First-principles data

Compound & Space group & System & lab value & Method & Calculated band-gap energy [eV] \\
\hline
orthorhombic TiSiO$_4$ & Pmn2$_1$, #31 & (100) facet, 8.5 Å thick film & - & HSEsol & 3.74 \\
hexagonal MoO$_3$ & P6/mmm, #191 & - & MoO3 (orthorhombic alpha-MoO3, Pnma): band gap 3.2 eV & r2SCAN+rVV10 & 0.22 \\
tetragonal GeS2 & I-42d & (110) surface, 13.8 Å film & bulk GeS2 (phase not stated): band gap 3.4 eV & HSE06@PBE & 3.11 \\
trigonal MgCdS$_2$ & P3m1, #156 & (11$\bar{2}$0) facet, 8.1 Å thick film & - & HSE06@PBE & 3.60 \\
rock salt SnS & Fm$\bar{3}$m, #225 & - & SnS (orthorhombic (GeS-type, Pnma)): band gap 1.09 eV (single crystal, 300 K, optical absorption) & PBEsol & 0.00 \\
InSb & - & (110)-oriented film, slab thickness of about 9 Å & - & PBE & 0.70 \\
orthorhombic SnGeO$_4$ & Cmmm, #65 & - & - & HSE06@PBE & 2.80 \\
NiSBr & Pmmn & sheet, 1 layer & - & rev-vdW-DF2 & 0.00 \\
orthorhombic ZrC & Immm, #71 & - & - & PBEsol & 0.00 \\
orthorhombic TiMo & Cmme, #67 & (010) facet, 6.8 Å thick film & - & LDA & 0.00 \\
tetragonal BeZnO$_2$ & I$\bar{4}$2d, #122 & - & - & HSE06@PBE & 4.46 \\
tetragonal SiGeC$_2$ & P$\bar{4}$m2, #115 & (100) facet, d$_{slab}$ = 4.7 Å, hydrogen termination & - & HSE06@PBE & 3.70 \\